Computed values

Compound	Symmetry	System	Method	Remark	Result	lab value
WRh5	P-62m, No. 189	-	DFT-r2SCAN	-	lattice parameter along the a axis 4.718 Å; c lattice constant 4.343 Å	-
ordered SrGa0.5Al3.5	P-4m2, No. 115	Ga-site Li (Li_Ga), 1 in every 4 substituted	DFT-r2SCAN	-	density of states N(E) averaged over approximately EF ± 0.4 eV 0.236 states/eV per atom	-
Pt3In	P63/mmc	(0001) surface, 4.6 Å film	DFT (LDA)	-	density of states N(E) averaged over approximately EF ± 0.2 eV 1.081 states/eV per atom	-
CsOsNO3	Pnma	-	MACE-MPA-0 (machine-learned potential)	doubtful: it relaxed to a cell whose proportions differ from the given one's by over 8%	volume 21.9 A^3/atom	volume 20.53 Å³/atom (diffraction)